DFT results

crystal & space group & system & method & remark & result & expt. \\
\hline
KLaHf2S6 & No. 123 & - & revPBE & - & lowest ω_opt(Γ) (< 0 if imaginary) -97.99 cm^-1 & - \\
Ge3Si & No. 115 & shear strain of +3% between the [100] and [001] directions & Tersoff (force field) & - & lowest ω_opt(Γ) (< 0 if imaginary) 168.0 cm^-1 & - \\
SrHgAsBr & No. 25 & - & PET-MAD-S 1.6 (machine-learned potential) & - & lowest ω_opt(Γ) (< 0 if imaginary) 37.59 cm^-1 & - \\
niobium phosphide & No. 109 & -3% isotropic strain within the (001) plane & PET-MAD-S 1.6 (machine-learned potential) & - & lowest ω_opt(Γ) (< 0 if imaginary) 179.7 cm^-1 & - \\
zinc germanium nitride & No. 187 & - & PBE+D3(BJ) & - & lowest ω_opt(Γ) (< 0 if imaginary) -221.4 cm^-1 & - \\
HfVO4 & No. 113 & - & SevenNet-l3i5 (machine-learned potential) & - & lowest ω_opt(Γ) (< 0 if imaginary) 95.62 cm^-1 & - \\
Al3Sb2P & Cmc21 & - & PBEsol & - & lowest ω_opt(Γ) (< 0 if imaginary) 53.24 cm^-1 & - \\
Ta2TiVC4 & P2/m & - & PET-OMAD-S (machine-learned potential) & - & lowest ω_opt(Γ) (< 0 if imaginary) 108.2 cm^-1 & - \\
cubic perovskite KMgF3 & Pm-3m & -0.5% biaxial strain in the (110) plane & PBE & - & lowest ω_opt(Γ) (< 0 if imaginary) 143.3 cm^-1; ε_∞ (isotropic average) 2.054; mean long-wavelength refractive index 1.433 & unstrained KMgF3 (Pm-3m): electronic permittivity 1.85 (single crystal, infrared reflectivity at room temperature), refractive index 1.392 (at 589 nm) \\
MoCuCo2 & No. 123 & - & SevenNet-0 (machine-learned potential) & doubtful: it relaxed to a cell whose proportions differ from the given one's by over 8% & lowest ω_opt(Γ) (< 0 if imaginary) 96.10 cm^-1 & - \\
Ga2AsSb & No. 156 & - & WC & - & lowest ω_opt(Γ) (< 0 if imaginary) 42.18 cm^-1 & - \\
SnGeO4 & - & freestanding sheet, uniaxial strain ε_xx = -0.8%, x ∥ shortest lattice vector & rigid-ion Morse (force field) & - & lowest ω_opt(Γ) (< 0 if imaginary) 125.5 cm^-1 & - \\
Ga2AlP2As & P3m1 & - & PET-MAD-S 1.6 (machine-learned potential) & - & lowest ω_opt(Γ) (< 0 if imaginary) 66.88 cm^-1 & - \\
GeSiP2 & No. 156 & - & PBE+D3(BJ) & - & lowest ω_opt(Γ) (< 0 if imaginary) 78.53 cm^-1 & - \\
Ni2InSb & No. 4 & - & MACE-MPA-0 (machine-learned potential) & - & lowest ω_opt(Γ) (< 0 if imaginary) 42.74 cm^-1 & - \\
InGaSc2N4 & No. 111 & lattice parameters set to InGaAl2N4 values & PBE & - & lowest ω_opt(Γ) (< 0 if imaginary) 117.9 cm^-1 & - \\
NiGa4 & I4/mmm & - & PBEsol & - & lowest ω_opt(Γ) (< 0 if imaginary) 76.87 cm^-1 & - \\
fluorite-type cobalt disilicide & No. 225 & at 10 GPa & LDA & - & lowest ω_opt(Γ) (< 0 if imaginary) 373.5 cm^-1 & - \\
Hf3W3Al2C4 & No. 164 & - & PBE & - & lowest ω_opt(Γ) (< 0 if imaginary) 46.79 cm^-1 & - \\
SnGeSi2O8 & No. 47 & - & PBEsol & - & lowest ω_opt(Γ) (< 0 if imaginary) 111.3 cm^-1; ε_∞ (isotropic average) 3.979; mean long-wavelength refractive index 1.995 & - \\
ScAl3O6 & No. 146 & uniaxial strain ε = +2.4% along [0001] & MACE-MPA-0 (machine-learned potential) & - & lowest ω_opt(Γ) (< 0 if imaginary) 221.2 cm^-1 & - \\
Sn2S2SeTe & No. 156 & - & LDA & - & lowest ω_opt(Γ) (< 0 if imaginary) 26.48 cm^-1 & - \\
Na2Cd2CTe & No. 25 & - & PET-OMat-S (machine-learned potential) & - & lowest ω_opt(Γ) (< 0 if imaginary) -35.41 cm^-1 & - \\
Rb2Cs2PI & No. 166 & - & PET-MAD-S 1.6 (machine-learned potential) & - & lowest ω_opt(Γ) (< 0 if imaginary) 28.37 cm^-1 & - \\